DFT results

orthorhombic Sn2PbBaO6 in Pmm2 / PBEsol / density ρ: 8.062 g/cm³ / mean NN distance: 2.181 Å / lattice parameter a: 4.121 Å / b-axis length: 8.220 Å / unit cell dimension c: 4.122 Å / avg. NN distance at the Sn site (6 neighbors): 2.063 Å
SnSiSe4 in Cmmm, on the lattice of SnGeSe4 / PBE / mean NN distance: 2.601 Å / avg. NN distance at the Si site (6 neighbors): 2.570 Å
monoclinic zirconium dioxide in P2_1/c, at 12 GPa / HSE06@PBE / calculated minimum vertical band gap: 6.163 eV; vs lab value: ZrO2 (monoclinic, P21/c) at ambient pressure: smallest direct gap 5.3 eV (electron energy loss spectroscopy)
trigonal GaIn2Sb3 in P-3m1 / MACE-MPA-0 (machine-learned potential) / volume per atom: 27.0 Å³ per atom
Al4SeS3 in P3m1 / PBE+D3(BJ) / directionally averaged hole effective mass (harmonic mean): 0.563 m₀
orthorhombic SnSi2CGe2 in Imm2 / PBEsol / lattice parameter a: 3.616 Å / b-axis length: 3.837 Å / unit cell dimension c: 16.45 Å / density ρ: 4.835 g/cm³ / mean NN distance: 2.226 Å / shortest Si nearest-neighbour distance: 2.030 Å
tetragonal ordered Hf0.5Zr0.5O2 in P-4m2 / LDA (remark: without LO-TO splitting) / ω_max(Γ): 669 cm⁻¹
ScGaSi2O7 in C2 / PBEsol / avg. NN distance at the Ga site (6 neighbors): 2.005 Å
Ca2FeO3Cl, sheet, -1% biaxial strain in its plane / PBE (remark: doubtful) / energy relative to the unstrained structure: 2.387 meV per atom
β-NaS in P63/mmc / PBE / volume per atom: 22.6 Å³ per atom; vs lab value: NaS (R-3m): volume 26.23 Å³/atom (diffraction)
monoclinic InScY2N4 in C2/m / PET-MAD-S 1.6 (machine-learned potential) / bulk elastic modulus: 168 GPa
orthorhombic Ga4CoTh in Cmcm / AM05 / volume per atom: 17.2 Å³ per atom
monoclinic CrMo7N8 in Cm, ε_biax = -1.5% in the (001) plane / r2SCAN / density of states within about 0.4 eV of the Fermi energy: 0.419 states/eV per atom
orthorhombic sodium peroxide in Immm, -3.6% biaxial strain parallel to (010), zero out-of-plane strain / r²SCAN+D3(BJ) / electron effective mass m*: 0.74 m₀
trigonal Ta2ZrC3 in P-3m1, ε_biax = +2.4% in the (0001) plane / AM05 / density of states within about 0.4 eV of the Fermi energy: 0.286 states/eV per atom
Mo4Se3Te5 in P3m1 / PET-OMat-S (machine-learned potential) (remark: doubtful: it includes the strain energy of another functional's geometry) / formation energy per atom: -0.40 eV atom⁻¹
orthorhombic In2Mn3Re3C2 in Pmmm / PBEsol (remark: not the ground state) / volume per atom: 13.1 Å³ per atom
monoclinic AlGa5N6 in Cm, +2.4% biaxial strain parallel to (001), zero out-of-plane strain / PBE / calculated band-gap energy: 1.71 eV
rhombohedral Pb4SSeTe2 in R3m / PBEsol / volume per atom: 32.6 Å³ per atom
rhombohedral NbCrN2 in R-3m / PBEsol / volume per atom: 9.4 Å³ per atom
fluorite silicon dioxide / LAK (remark: doubtful: it includes the strain energy of another functional's geometry) / energy difference ΔE with respect to the Cc phase: 1461 meV per atom
SnSi3 in R3m, -1.5% uniaxial strain along [0001] / RPBE / energy relative to the unstrained structure: 2.483 meV per atom / tension-positive uniaxial stress: -2.148 GPa
hexagonal CoRh in P-6m2, ε_biax = +2% in the (0001) plane / LDA / net magnetization: 1.24 μ_B/atom
CuP2SbSe6 in P-31c, +0.8% biaxial strain in the (11-20) plane / PBE+D3(BJ) / lattice parameter a: 6.500 Å / unit cell dimension c: 12.99 Å / density ρ: 5.073 g/cm³ / mean NN distance: 2.326 Å / shortest Se nearest-neighbour distance: 2.215 Å / d_max from Se to its first coordination shell: 2.217 Å